Computed values

Within r2SCAN+U, V$_{\mathrm{O}}$[0] in ordered Cs$_{0.5}$Rb$_{0.5}$CoO$_{2}$ [I$\bar{4}$, #82] (O-rich chemical potentials) is found to have a formation enthalpy of 2.20 eV.

α-calcium pentafluoroaluminate was studied in r2SCAN meta-GGA, where its volume equals 13.1 A^3/atom. Measurements on it find a volume of 13.09 Å³/atom (diffraction).